CoRuV$_4$ (P4/mmm) by DFT-r2SCAN -> density of states at the Fermi level 1.428 states/eV per atom
O$_3$PbRb$_2$ (Cmc2$_1$) by SevenNet-0 (machine-learned potential) -> volume 21.4 Å³ per atom [experiment: volume = 20.34 Å³/atom (diffraction)]
IrLaSi$_3$ (I4mm), -3% biaxial strain in the (001) plane, other dimensions held by DFT-r2SCAN -> mean distance to the nearest neighbour 2.499 Å, shortest distance from Ir to its first shell of neighbours 2.356 Å, longest distance from Ir to its first shell of neighbours 2.366 Å
dirubidium tungstate (Rb$_2$WO$_4$) (C2/m), +2.25% biaxial strain in the (001) plane, other dimensions held by DFT-PBE -> calculated smallest direct gap 4.745 eV
AgO$_6$W$_2$ (Fm$\bar{3}$m) by PET-OMAD-S (machine-learned potential) -> volume 12.7 Å³ per atom
InGaAlN3 (Cm), +3% biaxial strain in the (001) plane by DFT-PBEsol -> volume 12.8 Å³ per atom
cubic Ag2O (Pn-3m), +1.6% uniaxial strain along [110], other dimensions held by HSE03 -> calculated smallest direct gap 0.843 eV [experiment: unstrained Ag2O (Pn-3m): band gap = 1.2 eV (approximate value)]
Co$_2$Pd (P$\bar{3}$m1) by DFT-PBE -> density of states within about 0.2 eV of the Fermi level 0.879 states/eV per atom, mean Fermi velocity 3.707 10⁵ m/s, spin polarisation near the Fermi level -61.58 %, largest spin moment on one atom 1.851 μB